Computed values

GaAl3Sb4 (210) [#215] (half a layer of GaAl termination above 2 Sb, from the bulk band edges) was studied in r2SCAN+rVV10, where its electron affinity equals 4.10 eV.
The (110) surface of MgIn2SnAs4 [I-42m] (ending in In2As2 over MgSnAs2, from the bulk band edges) was studied in r2SCAN+rVV10, where its electron affinity equals 4.71 eV.
Within r²SCAN, the (101) surface of Ga2SbP [I-42d] (ending in half a plane of Ga over Sb, from the bulk band edges) is found to have an electron affinity of 3.61 eV.
Within r²SCAN, LiSr4B3N6 (100) [#229] (half a layer of Sr termination above N, from the bulk band edges) (remark: The ionisation energy lies outside the usual range, so it may be wrong) is found to have an electron affinity of -1.00 eV.
Within HSE06, MgNiO2 (001) [#123] (MgO termination above NiO, from the bulk band edges) is found to have an electron affinity of 0.72 eV.
SrAg2V4O12 (111) [#125] (2 O (out of 3 O) termination above half a layer of Ag, 2 O, O (out of 3 O) and 4 V, from the bulk band edges) was studied in r²SCAN, where its electron affinity equals 4.73 eV.
Within HSE06, Mg5CdO6 (111) [#12] (Mg2O termination above O, from the bulk band edges) is found to have an electron affinity of 1.05 eV.
Within r²SCAN, C (100) [#227] (C termination above C, from the bulk band edges) is found to have an electron affinity of 1.67 eV. In the lab, it shows an electron affinity of 0.5 eV ((100) face, photoemission).
Within HSE06, Ba3Ga10GeO20 (110) [#12] (O termination above Ga and O, from the bulk band edges) is found to have an electron affinity of 3.18 eV.
Within HSE06, NaInI4 (10-3) [#14] (Na0.5I (out of NaInI4) termination above Na0.5InI3 (out of NaInI4) and NaInI4, from the bulk band edges) is found to have an electron affinity of 3.21 eV.
The (11-20) surface of Mg3In2Se6 [R3] (ending in In2Se3 over Mg2Se2, from the bulk band edges) was studied in HSE06, where its electron affinity equals 4.44 eV.
SnF4 (101) [#141] (F termination above F and 2 F, from the bulk band edges) was studied in r²SCAN, where its electron affinity equals 6.63 eV.
LN-type ZnSnO3 (11-20) (O termination above O and O, from the bulk band edges) was studied in r²SCAN, where its electron affinity equals 5.77 eV.
Cs2TlBr5 (101) [#62] (CsTlBr termination above Br, from the bulk band edges) was studied in HSE06, where its electron affinity equals 4.40 eV.
CuInTeS (11-1) [#9] (Cu termination above Te, from the bulk band edges) was studied in HSE06, where its electron affinity equals 4.43 eV.
Within HSE06, the (010) surface of NaLiCO3 [P1] (ending in Li over 2 Li, from the bulk band edges) is found to have an electron affinity of 0.22 eV.